First-principles data

YAu4Hg2 (space group I4/mmm, No. 139) / MS2 / electronic density of states near the Fermi level (within about 0.2 eV): 0.402 states/eV per atom
Cu2ZrO3 (space group P2_1/m, No. 11) / LDA (remark: doubtful: it includes the strain energy of another functional's geometry) / formation energy per atom: -2.00 eV/atom
C22H14N2 (space group P2_1/c, No. 14) / HSE06+D3(BJ) / theoretical lowest direct bandgap: 2.880 eV
ordered Hg0.25Cd0.25Zn0.5Te0.25Se0.75 (space group Pm, No. 6) / SevenNet-0 (machine-learned potential) / lowest ω_opt(Γ) (< 0 if imaginary): 18.18 1/cm
Ag2CuAl4 (space group R-3m) / MACE-MPA-0 (machine-learned potential) / lowest ω_opt(Γ) (< 0 if imaginary): 23.06 1/cm
nickel titanium trioxide (space group R32, No. 155), 88% unlike-species pairs, R32 ordering / vdW-DF2 (remark: not the ground state; doubtful: it includes the strain energy of another functional's geometry) / formation energy per atom: -2.38 eV/atom; vs measured: NiTiO3 (R-3): formation enthalpy -1202.4 kJ/mol (298 K)
C8H7SbTe2 (space group P21) / HSE06+D3(BJ) / theoretical band-gap energy: 1.09 eV
PbAl2ZrO6 (space group Amm2, No. 38) / PBEsol / shear modulus (VRH average): 77.88 GPa / Young's modulus (Voigt–Reuss–Hill average): 199.7 GPa / median of the optical transition energies: 7.316 eV / Poisson's ratio νH in the Hill approximation: 0.282 / longitudinal wave velocity of the polycrystalline aggregate: 6.206 km s⁻¹
C7H8Cl2O4 (space group C2, No. 5) / HSE06+D3 / lattice parameter a: 14.17 Å / lattice parameter b: 8.931 Å / lattice parameter c: 9.801 Å / ρ: 1.582 g/cm^3 / avg. NN distance rNN: 1.217 Å / conventional unit cell angle β: 129.8 deg; vs measured: a = 14.253, b = 8.979, c = 9.711 Å (single crystal, 100 K, single-crystal X-ray diffraction, on the paper's own axes)
Ta3Ru3Pd2 (space group Pmmm, No. 47) / TPSS / electronic density of states near the Fermi level (within about 0.2 eV): 0.744 states/eV per atom
strontium boride (space group Pm-3m, No. 221) / PBEsol / atomic volume: 10.4 Å³/atom
Mg2MnPN4 (space group Fmm2, No. 42) / optB86b-vdW / magnetic moment: 0.00 Bohr magnetons per atom